Simulation summary

2H-WSe2, using the r2SCAN-rVV10 relaxed structure by B3LYP (remark: it relaxed far from the starting structure) => calculated energy gap 1.9 eV [lab value: band gap = 1.2 eV (2H)]
RbCoF3 (space group Pm-3m) by B3LYP => calculated energy gap 4.9 eV
B3 AlSb, using the r2SCAN-rVV10 relaxed structure by G0W0@r2SCAN, plus r2SCAN's shift by spin-orbit coupling => calculated energy gap 1.8 eV [lab value: band gap = 1.6 eV (sphalerite, 298 K)]
alpha-As2Te3 by HSEsol => calculated energy gap 0.7 eV [lab value: band gap = 1.0 eV (monoclinic, 0 K)]
BaHo2ZnO5 (space group Pnma) by LDA (remark: 4f levels left out) => calculated energy gap 3.1 eV
Na2Zn3(SeO3)4 (space group C2/c) by HSEsol => calculated energy gap 5.2 eV
PrAs (space group Fm-3m) by optB88-vdW (remark: 4f levels left out) => calculated energy gap 0.0 eV
half-Heusler HfCoSb (space group F-43m) by r2SCAN+rVV10, corrected for spin-orbit coupling => calculated energy gap 1.3 eV
marcasite-type RuSb2 (space group Pnnm) by LDA => calculated energy gap 0.0 eV [lab value: band gap = 0.3 eV (powder, 300 K, thermal activation of conductivity)]
α-Dy2S3 by optB86b-vdW (remark: 4f levels left out) => calculated energy gap 0.7 eV [lab value: band gap = 1.77 eV (orthorhombic)]
BaTi5O11 (space group P21/c) by r2SCAN0 => calculated energy gap 5.5 eV
Nd2Te3 (space group Pnma), using the r2SCAN-rVV10 relaxed structure by G0W0@r2SCAN (remark: 4f levels left out) => calculated energy gap 0.7 eV [lab value: Nd2Te3 (Th3P4 type, I-43d): band gap = 0.6 eV]